Calculated properties

PBEsol run on orthorhombic K2BiNbO6 (Pmm2) finished: average volume per atom = 14 A^3/atom
PBE run on orthorhombic Sn2SbNbO6 (Pmm2) finished: average electron effective mass = 0.61 m0
PBEsol run on Ga3Al5N8 (Cm) finished: shortest bond length from Al to its first coordination sphere = 1.883 Å, longest center-to-vertex distance in the Al coordination polyhedron = 1.909 Å
rev-vdW-DF2 run on monoclinic Pt3TeSSe4 (Cm) finished: E_f = -0.4 eV/atom
WC run on tetragonal In5AlP6 (P-4m2), -2.4% uniaxial strain along [001] finished: directionally averaged hole effective mass (harmonic mean) = 0.163 m0
rSCAN run on monoclinic ordered Ga0.5Al1.5O3 (Pm) finished: directionally averaged hole effective mass (harmonic mean) = 0.818 m0
PBEsol run on monoclinic Ba2RuSnO6 (C2/m), on the lattice of Sr2RuSnO6 finished: total magnetic moment per atom = 0.2 μB per atom
PBE run on rhombohedral sodium tetrafluoroantimonate (R-3m) finished: average volume per atom = 15 A^3/atom [expt.: NaSbF4 (P21/c): volume 15.89 Å³/atom (diffraction)]
HSE06@PBE run on orthorhombic ordered Cd0.25Zn0.75S (Amm2) finished: calculated energy band gap = 2.9 eV [expt.: Cd0.25Zn0.75S (alloy, P63mc): band gap 3.2 eV (film, optical absorption)]
PBEsol run on tetragonal SnPbS4 (I-4) finished: calculated smallest direct gap = 0.843 eV
SevenNet-l3i5 (machine-learned potential) run on tetragonal Ni7Au (P4/mmm), -4.5% biaxial strain in the (001) plane finished: average volume per atom = 11 A^3/atom
PBEsol run on rhombohedral ordered Si0.5Ge0.5 (R-3m), -1.5% biaxial strain in the (11-20) plane (remark: without LO-TO splitting) finished: top zone-centre optical mode = 484 cm⁻¹ [expt.: Si0.5Ge0.5 (diamond-type random alloy, Fd-3m): highest zone-centre phonon 490 cm⁻¹ (film, 300 K, Raman scattering)]